DFT results

Task: estimate the r2SCAN+rVV10 result for Pb4SSe3 [Pmm2].
Answer: lattice parameter a 4.303 angstrom, length of lattice vector b 8.608 angstrom and length of lattice vector c 6.118 angstrom

Q: What does r2SCAN+D3(BJ) give for Hf5S2Se6Te2 [P3m1]?
A: The lattice parameter a is 3.764 angstrom and the length of lattice vector c is 31.39 angstrom.

Task: estimate the DFT (r2SCAN) result for NiPtRhW [I-4m2].
Answer: lattice parameter a 3.808 angstrom and length of lattice vector c 7.556 angstrom

Task: estimate the DFT-PBEsol result for ZnY2SiN4 [Pm].
Answer: lattice parameter a 5.140 angstrom, length of lattice vector b 3.384 angstrom, length of lattice vector c 6.837 angstrom, crystallographic density Dx 4.574 g/cm^3, avg. NN distance rNN 1.925 angstrom and average distance from Si to its 5 nearest neighbors 2.067 angstrom

Q: What does DFT-PBEsol give for InNbO4 [P2/c]?
A: The lattice parameter a is 4.842 angstrom, the length of lattice vector b is 5.785 angstrom, the length of lattice vector c is 5.131 angstrom, the crystallographic density Dx is 6.280 g/cm^3, the avg. NN distance rNN is 1.947 angstrom and the lattice angle β of the conventional cell is 91.02 °.
As measured, it has a = 4.836, b = 5.771, c = 5.144 Å (powder X-ray diffraction, on the paper's own axes).

Task: estimate the hybrid DFT (HSE06) result for a F atom occupying an O lattice site (F_O) (site 1 of 2) in Zn2CaTeO6 [R3] (1-in-24 replacement).
Answer: lattice parameter a 5.383 angstrom, length of lattice vector c 14.48 angstrom and relative change in volume per atom 1.746 %

Q: What does DFT (r2SCAN) give for a Hf atom occupying an Y lattice site (Hf_Y) in Ga7PdY2 [C222] (1-in-6 replacement)?
A: The lattice parameter a is 5.860 angstrom, the length of lattice vector b is 5.873 angstrom, the length of lattice vector c is 10.68 angstrom, the mean dopant–neighbour distance over the 16 closest atoms is 3.270 angstrom and the relative change in volume per atom is -1.089 %.

Task: estimate the DFT (r2SCAN) result for an I atom occupying a S lattice site (I_S) (next to 1 Cd and 3 Mg) in Cd2MgS2Te [P3m1] (1-in-18 replacement).
Answer: lattice parameter a 4.305 angstrom, length of lattice vector c 10.55 angstrom, mean dopant–neighbour distance over the 4 closest atoms 3.017 angstrom and relative change in volume per atom 2.099 %

Task: estimate the DFT (r2SCAN) result for a Ta atom occupying a Ge lattice site (Ta_Ge) in chalcopyrite ZnGeAs2 [I-42d] (6.25% Ta substitution).
Answer: lattice parameter a 5.674 angstrom, length of lattice vector c 11.24 angstrom, mean dopant–neighbour distance over the 4 closest atoms 2.483 angstrom and relative change in volume per atom 0.437 %

Task: estimate the DFT (r2SCAN) result for an Ag atom occupying a Ni lattice site (Ag_Ni) (next to 9 Ni and 3 Pd) in Ni5Pd [P-62m] (1-in-30 replacement).
Answer: lattice parameter a 4.382 angstrom, length of lattice vector c 4.179 angstrom, mean dopant–neighbour distance over the 12 closest atoms 2.592 angstrom and relative change in volume per atom 1.792 %

Q: What does DFT (r2SCAN) give for a Cl atom occupying an O lattice site (Cl_O) (next to 2 Bi and 1 In) in BiInO4 [Cmmm] (1-in-16 replacement)?
A: The lattice parameter a is 6.781 angstrom, the length of lattice vector b is 7.304 angstrom, the length of lattice vector c is 3.420 angstrom, the mean dopant–neighbour distance over the 3 closest atoms is 2.583 angstrom and the relative change in volume per atom is 5.581 %.

Q: What does DFT (r2SCAN) give for PtAu [P63/mmc]?
A: The lattice parameter a is 2.810 angstrom, the length of lattice vector c is 9.559 angstrom, the crystallographic density Dx is 19.92 g/cm^3, the avg. NN distance rNN is 2.810 angstrom and the shortest interatomic distance is 2.810 angstrom.

Task: estimate the DFT (r2SCAN) result for MoW2Ge2Si4 [I4mm].
Answer: lattice parameter a 3.246 angstrom, length of lattice vector c 23.81 angstrom, crystallographic density Dx 9.546 g/cm^3, avg. NN distance rNN 2.595 angstrom and shortest interatomic distance 2.555 angstrom

Task: estimate the DFT-PBEsol result for Ga2CaSr [Amm2].
Answer: lattice parameter a 4.426 angstrom, length of lattice vector b 4.101 angstrom, length of lattice vector c 12.00 angstrom, crystallographic density Dx 4.074 g/cm^3, avg. NN distance rNN 2.932 angstrom and shortest interatomic distance 2.687 angstrom

Task: estimate the DFT (r2SCAN) result for Ba2Mg17 [R-3m].
Answer: lattice parameter a 10.63 angstrom and length of lattice vector c 15.51 angstrom

Task: estimate the DFT (r2SCAN) result for a Ge atom occupying a Sb lattice site (Ge_Sb) in AuNa2Sb [Cmcm] (25% Ge substitution).
Answer: lattice parameter a 9.204 angstrom, length of lattice vector b 7.582 angstrom, length of lattice vector c 5.659 angstrom, mean dopant–neighbour distance over the 2 closest atoms 2.505 angstrom and relative change in volume per atom -3.913 %

Q: What does DFT (r2SCAN) give for Ti5Ge [Cmmm]?
A: The lattice parameter a is 3.938 angstrom, the length of lattice vector b is 13.03 angstrom, the length of lattice vector c is 3.846 angstrom, the crystallographic density Dx is 5.252 g/cm^3, the avg. NN distance rNN is 2.753 angstrom and the average distance from Ge to its 12 nearest neighbors is 2.857 angstrom.

Q: What does DFT (r2SCAN) give for Se substituting for Te in Na3TeF [R-3m] (1 in 7)?
A: The lattice parameter a is 6.545 angstrom, the length of lattice vector c is 8.025 angstrom, the mean dopant–neighbour distance over the 12 closest atoms is 3.218 angstrom and the relative change in volume per atom is -1.819 %.

Task: estimate the r2SCAN+D3(BJ) result for Ir substituting for In (6-fold site) in In3Se4 [R-3m] (1 in 12).
Answer: lattice parameter a 3.978 angstrom, length of lattice vector c 37.88 angstrom, mean dopant–neighbour distance over the 6 closest atoms 2.530 angstrom and relative change in volume per atom -1.916 %

Task: estimate the DFT (r2SCAN) result for Sn2FeZr6 [P-62m].
Answer: lattice parameter a 8.003 angstrom and length of lattice vector c 3.472 angstrom
In the lab, it shows a = 7.994, c = 3.465 Å (polycrystal, powder X-ray diffraction).

Q: What does DFT (r2SCAN) give for Sr2Ir2GaSi [P4mm]?
A: The lattice parameter a is 4.249 angstrom, the length of lattice vector c is 7.741 angstrom, the crystallographic density Dx is 7.813 g/cm^3, the avg. NN distance rNN is 2.687 angstrom and the average distance from Si to its 4 nearest neighbors is 2.397 angstrom.

Task: estimate the DFT (r2SCAN) result for ScSi [P21/m].
Answer: lattice parameter a 3.997 angstrom, length of lattice vector b 3.667 angstrom, length of lattice vector c 5.338 angstrom, crystallographic density Dx 3.344 g/cm^3, avg. NN distance rNN 2.602 angstrom and average distance from Si to its 2 nearest neighbors 2.431 angstrom
Experiment gives ScSi (CrB type, Cmcm) a density of 3.36 g/cm³.

Task: estimate the DFT (r2SCAN) result for a B atom occupying a P lattice site (B_P) in CoNb4P [P4/mcc] (1-in-4 replacement).
Answer: lattice parameter a 6.089 angstrom, length of lattice vector c 4.964 angstrom, mean dopant–neighbour distance over the 10 closest atoms 2.532 angstrom and relative change in volume per atom -1.566 %

Q: What does DFT (r2SCAN) give for an Au atom occupying a Pd lattice site (Au_Pd) (site 5 of 7) in Ag3Pd13 [Amm2] (1-in-26 replacement)?
A: The lattice parameter a is 7.860 angstrom, the length of lattice vector b is 7.971 angstrom, the length of lattice vector c is 7.871 angstrom, the mean dopant–neighbour distance over the 12 closest atoms is 2.807 angstrom and the relative change in volume per atom is 0.532 %.

Q: What does DFT (r2SCAN) give for an As atom occupying a Bi lattice site (As_Bi) in BiPd4BaP2 [P4/mmm] (1-in-4 replacement)?
A: The lattice parameter a is 4.171 angstrom, the length of lattice vector c is 9.657 angstrom, the mean dopant–neighbour distance over the 8 closest atoms is 2.624 angstrom and the relative change in volume per atom is -1.958 %.

Q: What does r2SCAN+D3(BJ) give for a La atom occupying a Zr lattice site (La_Zr) (next to 6 S) in Zr2Hf3S6Se4 [P3m1] (1-in-6 replacement)?
A: The lattice parameter a is 3.708 angstrom, the length of lattice vector c is 30.09 angstrom, the mean dopant–neighbour distance over the 6 closest atoms is 2.901 angstrom and the relative change in volume per atom is 1.120 %.

Q: What does DFT (r2SCAN) give for a Cd atom occupying a Sn lattice site (Cd_Sn) in SnIr [P-3m1] (1-in-18 replacement)?
A: The lattice parameter a is 3.984 angstrom, the length of lattice vector c is 5.649 angstrom, the mean dopant–neighbour distance over the 6 closest atoms is 2.772 angstrom and the relative change in volume per atom is -0.021 %.

Task: estimate the DFT (r2SCAN) result for P substituting for C in Mn3SnC [Pm-3m] (1 in 8).
Answer: lattice parameter a 4.202 angstrom, mean dopant–neighbour distance over the 6 closest atoms 2.262 angstrom and relative change in volume per atom 4.121 %

Q: What does r2SCAN+rVV10 give for Pb substituting for S (site 2 of 3) in HfS3 [P21/m] (1 in 24)?
A: The lattice parameter a is 5.015 angstrom, the length of lattice vector b is 3.583 angstrom, the length of lattice vector c is 9.494 angstrom, the avg. dopant–NN distance is 2.729 angstrom and the relative change in volume per atom is 2.699 %.

Task: estimate the DFT (r2SCAN) result for a Sr atom occupying a Ba lattice site (Sr_Ba) in ZrBaSiO5 [C2/c] (1-in-4 replacement).
Answer: lattice parameter a 7.007 angstrom, length of lattice vector b 9.372 angstrom, length of lattice vector c 7.537 angstrom, mean dopant–neighbour distance over the 7 closest atoms 2.626 angstrom and relative change in volume per atom -1.524 %

Q: What does DFT-PBEsol give for a F atom occupying a B lattice site (F_B) (site 1 of 2) in Fe4Y3B4C3 [I4/mmm] (25% F substitution)?
A: The lattice parameter a is 3.446 angstrom, the length of lattice vector c is 30.80 angstrom, the avg. dopant–NN distance is 2.207 angstrom and the relative change in volume per atom is 14.31 %.

Task: estimate the DFT (r2SCAN) result for LiK2BO3 [C2].
Answer: lattice parameter a 8.710 angstrom, length of lattice vector b 6.073 angstrom and length of lattice vector c 7.314 angstrom